1. zinc germanium dinitride in R3m, #160: DFT (PBE) atomic volume 12 Å3/atom [measured: ZnGeN2 (Pna21): volume = 11.40 Å³/atom (diffraction)]
2. Ru9MoNb2 in P4/mmm, #123, under 4 GPa: DFT (PBE) atomic volume 14 Å3/atom
3. NbTaO5 in Pm, #6, -0.75% [001] uniaxial strain: DFT (PBE) unit cell dimension a 3.874 angstrom, b 3.880 angstrom, length of lattice vector c 6.787 angstrom, ρ 5.963 g/cm^3, average nearest-neighbour interatomic distance 1.932 angstrom, shortest Nb nearest-neighbour distance 1.873 angstrom
4. In3ScO6 in Cm, #8: MACE-MPA-0 (machine-learned potential) formation energy per atom -2.1 eV per atom
5. ZrNF in F-43m, +1% uniaxial strain along [001], other dimensions held: GW (G0W0 from PBE) calculated energy gap 4.3 eV
6. Zn3CdS2Se2 in P3m1, #156, under 2 GPa: DFT (PBE) (remark: doubtful) ε∞ (isotropic average) 6.768
7. NbTaLi2O6 in R3, #146: DFT (PBE) reciprocal of the direction-averaged inverse hole effective mass 1.831 m_e
8. GeSi8C in Imm2, #44: MACE-MPA-0 (machine-learned potential) formation energy per atom 0.2 eV per atom
9. vanadium(IV) oxide in I41/amd, #141, under 3 GPa: DFT (PBE) net magnetization 0.3 μB per atom
10. C14 Zn2Ti, ε_biax = +3% in the (0001) plane: SCAN (remark: doubtful) density of electronic states g(E) within roughly 0.4 eV on either side of the Fermi level 1.053 states/eV per atom
11. SnCu3Ag3Ge in Pmm2, #25: PET-OMat-S (machine-learned potential) (remark: without LO-TO splitting) highest-frequency Γ mode without LO–TO splitting 184 cm-1
12. AlGaAsSb in P3m1, #156, ε_biax = +0.8% in the (0001) plane: DFT-LDA atomic volume 25 Å3/atom